Computed values

Calculations on As substituting for P (site 5 of 7) in Ga2Al5P7 (space group R3m) (1 in 21) with r2SCAN yield a lattice constant a of 3.876 Å, a lattice constant c of 66.45 Å, a mean distance from the doped site to its 4 nearest neighbours of 2.432 Å and a change in volume per atom of 0.508 %.

Calculations on Li4CaSc3 (space group Cmmm) with PBEsol yield a longitudinal speed of sound in a polycrystal of 5.339 km/s, a transverse speed of sound in a polycrystal of 3.017 km/s and an elastic Debye temperature of 353.6 K.

Calculations on Ta5Se4 (space group I4/m, No. 87) with r2SCAN yield a density of 12.12 g/cm³, a mean distance to the nearest neighbour of 2.635 Å, a lattice constant a of 9.937 Å, a lattice constant c of 3.387 Å and a mean distance from Ta to its 7 nearest neighbours of 2.750 Å.

With OFR2, we obtain for In substituting for Si in Sc7Si2Te2 (space group Imm2) (1 in 6) (remark: doubtful: it includes the strain energy of another functional's geometry) a substitution energy of 1.00 eV.

With r2SCAN, we obtain for CuPS (space group Pnma, No. 62) a density of states within about 0.4 eV of the Fermi level of 0.077 states/eV per atom.

With vdW-DF3-opt2, we obtain for a (110)-oriented surface of SrCa2Zn3 (space group P4/mmm, No. 123) (7.8 Å slab) (remark: doubtful: it includes the strain energy of another functional's geometry) a surface energy of 0.74 J/m².

With r2SCAN+SOC, we obtain for the (10-10) surface of Zr2NiP2 (space group P63/mmc) (13.0 Å film) a density of states within about 0.2 eV of the Fermi level of 0.330 states/eV per atom.

With PBEsol, we obtain for Ti4Nb4Mo7Pb (space group Immm, No. 71) (close dopant pair) a density of states within about 0.4 eV of the Fermi level of 0.958 states/eV per atom.

With r2SCAN, we obtain for the Cd_Mg defect in Mg2Sc2Ir4B (space group I4/mmm, No. 139) (1-in-8 replacement) a density of states within about 0.4 eV of the Fermi level of 0.262 states/eV per atom.

With r2SCAN, we obtain for the (001) surface of VW (space group Fd-3m) (12.2 Å film) a work function of 3.68 eV.

With PBEsol, we obtain for Ge2CSn3Si2 (space group Cm) a volume of 22.4 Å³ per atom.

With r2SCAN, we obtain for Sn6Ge9Si (space group Cm, No. 8) a lattice constant a of 15.81 Å, a lattice constant b of 4.214 Å and a lattice constant c of 14.65 Å.

With HSE06+D3(BJ), we obtain for a 2D form of germanium diarsenide (space group Pbam, No. 55) (1 monolayer) a calculated band gap of 1.84 eV. Measurements on bulk GeAs2 (Pbam) find a band gap of 1.06 eV.

Calculations on a neutral In vacancy in NbV4In (space group F-43m) (24-atom cell, from the pure elements) with HSE06 (remark: doubtful: it includes the strain energy of another functional's geometry) yield a formation energy of 4.84 eV.

With r2SCAN+rVV10, we obtain for KCr3O8 (space group P-1, No. 2) a largest spin moment on one atom of 2.371 μB.

Calculations on SnSO (space group Imma, No. 74) with PBEsol yield a shear modulus (Hill average) of 37.63 GPa, a Young's modulus (Hill average) of 94.09 GPa, a Poisson's ratio (Hill average) of 0.250, a longitudinal speed of sound in a polycrystal of 4.753 km/s, a transverse speed of sound in a polycrystal of 2.743 km/s and an elastic Debye temperature of 343.1 K.

With r2SCAN+D4, we obtain for the (100) surface of GaAlNAs (space group Pmn21) (3.5 Å film) an ionization potential of 5.75 eV.

Calculations on the (101) surface of La2Y4Sn3O2 (space group I4/mmm) (13.7 Å film) with r2SCAN yield a density of states within about 0.2 eV of the Fermi level of 0.619 states/eV per atom.

Calculations on the Ti_Sc defect (8-fold site) in Sc5Ge3 (space group P63/mcm, No. 193) (1-in-20 replacement) with PBEsol yield a substitution energy of 0.41 eV.

Calculations on the (11-20) surface of AlGaN2 (space group P3m1) (6.3 Å film) with WC yield an electron affinity of 3.51 eV.

Calculations on a (11-20)-oriented surface of CaMg5As4 (space group P-3m1, No. 164) (4.3 Å slab) with HISS yield an ionization potential of 5.07 eV.

Calculations on ScMnFe4 (space group F-43m) with r2SCAN yield a density of states within about 0.4 eV of the Fermi level of 1.119 states/eV per atom, a spin polarisation near the Fermi level of -59.91 % and a largest spin moment on one atom of 3.845 μB.

With r2SCAN, we obtain for the neutral Pd_i defect in Sr3Pd4Sb4 (space group Immm, No. 71) (pure-element reservoirs, 33-atom supercell) a formation energy of 0.03 eV.

Calculations on a (100)-oriented surface of La3IrPt2 (space group C2/m, No. 12) (20.6 Å slab) with r2SCAN yield a density of states within about 0.2 eV of the Fermi level of 0.630 states/eV per atom.

Calculations on a (100)-oriented surface of BaNiO2 (space group Cmcm, No. 63) (14.1 Å slab) with GAM (remark: doubtful: it includes the strain energy of another functional's geometry) yield a surface energy of 1.14 J/m².

Calculations on a (100)-oriented surface of SrCaGe (space group P4/nmm, No. 129) (22.0 Å slab) with LAK yield a calculated band gap of 0.43 eV.

With WC, we obtain for a (110)-oriented surface of WRh (space group P4/mmm, No. 123) (7.7 Å slab) (remark: doubtful: it includes the strain energy of another functional's geometry) a surface energy of 3.54 J/m².

Calculations on Pd2In3 (space group P-3m1) with HSE06 (remark: doubtful: it includes the strain energy of another functional's geometry) yield a formation energy of -0.66 eV per atom. Experiment gives it a formation enthalpy of -285 kJ/mol (300 K, high-temperature direct drop calorimetry).

Calculations on Fe6Co (space group R-3m, No. 166) with r2SCAN yield a net magnetic moment of 2.45 μB per atom.

With r2SCAN, we obtain for NaLiH6Si4O12 (space group Cc, No. 9) a mean electronic relative permittivity of 2.323 and a long-wavelength refractive index (mean over directions) of 1.524.

With r2SCAN+rVV10, we obtain for the neutral V_Si defect in Ba3SiO (space group Imma, No. 74) (calculated in a cell of 30 atoms) a calculated gap between filled and empty levels of 0.000 eV.

With PBEsol, we obtain for FeCo3Ge (space group Cmcm, No. 63) a lattice constant a of 3.956 Å, a lattice constant b of 14.12 Å, a lattice constant c of 3.963 Å, a density of 9.165 g/cm³, a mean distance to the nearest neighbour of 2.389 Å and a shortest distance between two atoms of 2.369 Å.